## SnGe (Pmma), In substituting for Sn, 12.5% In
GGA-PBEsol results
lattice constant a: 4.193 Å
lattice constant b: 4.338 Å
lattice constant c: 6.245 Å
mean distance from the doped site to its 4 nearest neighbours: 2.678 Å
change in volume per atom: -0.593 %

## ordered WS0.5Se1.5 (P3m1, trigonal), chlorine on the selenium site (site 1 of 3), on 1 of 12 sublattice sites
PBE+D3(BJ) results
lattice constant a: 3.229 Å
lattice constant c: 12.60 Å
mean distance from the doped site to its 3 nearest neighbours: 2.483 Å
change in volume per atom: -1.322 %

## Al4As3Sb (Pmm2)
GGA-PBE results
lattice constant a: 4.143 Å
lattice constant b: 8.295 Å
lattice constant c: 5.842 Å
density: 3.759 g/cm³
mean distance to the nearest neighbour: 2.510 Å
mean distance from As to its 4 nearest neighbours: 2.500 Å

## ordered PbS0.5Se0.5 (Pmmn, orthorhombic), arsenic on the selenium site, on 1 of 8 sublattice sites
GGA-PBE results
lattice constant a: 4.306 Å
lattice constant b: 6.097 Å
lattice constant c: 8.617 Å
mean distance from the doped site to its 6 nearest neighbours: 3.000 Å
change in volume per atom: -1.201 %

## YPtIn (P31m)
r²SCAN results
lattice constant a: 7.643 Å
lattice constant c: 3.862 Å

## PdIn (Pm-3m, cubic), iron on the indium site, on 1 of 16 sublattice sites
GGA-PBEsol results
lattice constant a: 3.233 Å
mean distance from the doped site to its 8 nearest neighbours: 2.740 Å
change in volume per atom: -1.344 %

## SnSSe (P63mc, hexagonal), arsenic on the selenium site, +0.75% biaxial strain in the (0001) plane (indexed on the ordered cell), 1 in 8
PBE+D3(BJ) results
lattice constant a: 3.779 Å
lattice constant c: 11.87 Å
mean distance from the doped site to its 3 nearest neighbours: 2.756 Å
change in volume per atom: 0.241 %

## BiTaS4 (P-6m2, hexagonal), lead on the bismuth site, on 1 of 4 sublattice sites
PBE+D3(BJ) results
lattice constant a: 3.470 Å
mean distance from the doped site to its 6 nearest neighbours: 2.690 Å

## hexagonal Na3Sb, cadmium on the sodium site (9-fold site), on 1 of 18 sublattice sites
GGA-PBEsol results
lattice constant a: 5.295 Å
lattice constant c: 9.521 Å
mean distance from the doped site to its 9 nearest neighbours: 3.207 Å
change in volume per atom: 0.299 %

## GaAl2N3 (Cmc21, orthorhombic), mercury on the gallium site, on 1 of 4 sublattice sites
GGA-PBE results
lattice constant a: 3.169 Å
lattice constant b: 16.74 Å
lattice constant c: 5.156 Å
mean distance from the doped site to its 4 nearest neighbours: 2.218 Å
change in volume per atom: 3.612 %

## Mg3Au (P63/mmc)
GGA-PBE results
lattice constant a: 4.697 Å
lattice constant c: 8.584 Å
density: 5.466 g/cm³
mean distance to the nearest neighbour: 2.758 Å
shortest distance between two atoms: 2.712 Å
expt.: a = 4.64, c = 8.46 Å (diffraction)

## MgSnO2 (Cm, monoclinic), nitrogen on the oxygen site (site 5 of 6), on 1 of 16 sublattice sites
r²SCAN+D3(BJ) results
lattice constant a: 11.75 Å
lattice constant b: 7.938 Å
lattice constant c: 5.777 Å
mean distance from the doped site to its 4 nearest neighbours: 2.155 Å
change in volume per atom: -0.872 %

## Ti2Pd3 (Cmcm)
GGA-PBE results
lattice constant a: 14.34 Å
lattice constant b: 4.732 Å
lattice constant c: 4.631 Å
density: 8.770 g/cm³
mean distance to the nearest neighbour: 2.645 Å
shortest distance between two atoms: 2.624 Å
expt.: a = 14.33, b = 4.64, c = 4.61 Å (diffraction, on the paper's own axes)

## Mg3Al2N4 (C2/c)
GGA-PBEsol results
lattice constant a: 9.869 Å
lattice constant b: 7.266 Å
lattice constant c: 5.430 Å

## TaW3Se8 (Pmm2)
PBE+D3(BJ) results
lattice constant a: 3.317 Å
lattice constant b: 12.67 Å
lattice constant c: 5.751 Å

## corundum-type In2O3 (R-3c)
r²SCAN results
lattice constant a: 5.519 Å
lattice constant c: 14.59 Å
expt.: a = 5.483, c = 14.493 Å (powder XRD)

## SbNbTe4 (Pmn21, orthorhombic)
PBE+D3(BJ) results
lattice constant a: 3.655 Å
lattice constant b: 6.248 Å
lattice constant c: 14.34 Å
density: 7.354 g/cm³
mean distance to the nearest neighbour: 2.870 Å
mean spacing of the layers: 7.170 Å

## BaTiO3 (Pm, monoclinic)
GGA-PBEsol results
lattice constant a: 3.959 Å
lattice constant b: 3.959 Å
lattice constant c: 4.037 Å

## γ-P3N5 (Imm2), Si substituting for P (4-fold site), 8.33% Si
r²SCAN results
lattice constant a: 2.624 Å
lattice constant b: 12.90 Å
lattice constant c: 4.440 Å
mean distance from the doped site to its 4 nearest neighbours: 1.695 Å
change in volume per atom: 0.961 %

## H12CrN4Cl2I (C2/m, monoclinic)
GGA-PBEsol results
lattice constant a: 9.139 Å
lattice constant b: 7.989 Å
lattice constant c: 7.703 Å
expt.: a = 9.877, b = 8.497, c = 6.047 Å (crystal structure refinement, on the paper's own axes)

## ordered PtGe0.5Si0.5 (Pmn21, orthorhombic)
GGA-PBE results
lattice constant a: 3.664 Å
lattice constant b: 5.799 Å
lattice constant c: 6.071 Å
density: 12.64 g/cm³
mean distance to the nearest neighbour: 2.482 Å
shortest distance between two atoms: 2.442 Å

## Al3PAs2 (P3m1, trigonal)
GGA-PBE results
lattice constant a: 4.002 Å
lattice constant c: 9.805 Å

## β-NaS
r²SCAN results
lattice constant a: 4.443 Å
lattice constant c: 10.18 Å
density: 2.101 g/cm³
mean distance to the nearest neighbour: 2.510 Å
shortest distance between two atoms: 2.152 Å
expt.: a = 4.494, c = 10.228 Å (X-ray rotation and powder photographs), density = 2.05 g/cm³ (β, Li2O2 type)

## In2AsSb (P3m1), Zn substituting for In (next to 3 As and 1 Sb), 25% Zn
GGA-PBEsol results
lattice constant a: 4.263 Å
lattice constant c: 7.418 Å
mean distance from the doped site to its 4 nearest neighbours: 2.565 Å
change in volume per atom: -7.037 %

## InAlO3 (P63/mmc, hexagonal)
GGA-PBEsol results
lattice constant a: 3.258 Å
lattice constant c: 11.91 Å
density: 5.758 g/cm³
mean distance to the nearest neighbour: 1.943 Å
shortest distance between two atoms: 1.881 Å

## ilmenite ZnSnO3, germanium on the tin site, on 1 of 8 sublattice sites
GGA-PBEsol results
lattice constant a: 5.278 Å
lattice constant c: 14.02 Å
mean distance from the doped site to its 6 nearest neighbours: 1.936 Å
change in volume per atom: -1.542 %

## ordered In0.75Ga0.25Se (P3m1, trigonal)
PBE+D3(BJ) results
lattice constant a: 3.955 Å
lattice constant c: 16.55 Å

## monoclinic InSe (C2/m, monoclinic)
PBE+D3(BJ) results
lattice constant a: 11.85 Å
lattice constant b: 4.127 Å
lattice constant c: 4.503 Å
density: 6.253 g/cm³
mean distance to the nearest neighbour: 2.683 Å
β of the conventional cell: 110.8 °
expt.: InSe (phase not stated): density = 5.55 g/cm³

## BaSrTa2O6 (P4/mmm, tetragonal), nitrogen on the oxygen site (site 1 of 3), 8.33% N substitution
GGA-PBE results
lattice constant a: 4.094 Å
lattice constant c: 8.210 Å
mean distance from the doped site to its 2 nearest neighbours: 2.000 Å
change in volume per atom: 0.104 %

## SnGeSi (Pm, monoclinic)
GGA-PBE results
lattice constant a: 5.957 Å
lattice constant b: 4.211 Å
lattice constant c: 12.66 Å

## In2Ga2AlP5 (Cm, monoclinic)
GGA-PBEsol results
lattice constant a: 6.881 Å
lattice constant b: 3.973 Å
lattice constant c: 16.42 Å

## PdSn4 (Ccce, orthorhombic)
GGA-PBEsol results
lattice constant a: 6.428 Å
lattice constant b: 11.44 Å
lattice constant c: 6.410 Å
density: 8.194 g/cm³
mean distance to the nearest neighbour: 2.779 Å
shortest distance between two atoms: 2.779 Å
expt.: a = 6.442, b = 11.445, c = 6.389 Å (on the paper's own axes)